B1 Ba1 Bi1 S4 (#12) by r2SCAN -> cell parameter a 15.14 Å, b-axis length 6.267 Å, c 7.671 Å, density 4.517 g/cm³, mean distance to the closest neighbouring atom 2.207 Å, cell angle beta (conventional cell) 101.3 deg; vs measured: a = 14.989, b = 6.246, c = 7.559 Å (single crystal, 293 K, single-crystal diffraction, on the paper's own axes)
Co1 Pd5 (#155), at p = 6 GPa by PBEsol -> cell parameter a 4.641 Å, c 13.20 Å, density 11.96 g/cm³, mean distance to the closest neighbouring atom 2.672 Å, minimum distance from Co to its nearest neighbors 2.680 Å, longest Co bond length in the first coordination shell 2.684 Å
O5 Se1 Sn1 (#15), at p = 3 GPa by r2SCAN -> cell parameter a 6.845 Å, b-axis length 8.612 Å, c 7.094 Å, density 4.809 g/cm³, mean distance to the closest neighbouring atom 1.729 Å, minimum distance from Sn to its nearest neighbors 1.926 Å
C2H6Br5SeTa (#36), (100) in-plane biaxial strain of +0.8% by r2SCAN+D3(BJ) -> cell parameter a 8.432 Å, b-axis length 12.38 Å, c 11.54 Å, density 3.802 g/cm³, mean distance to the closest neighbouring atom 1.699 Å, minimum distance from H to its nearest neighbors 1.085 Å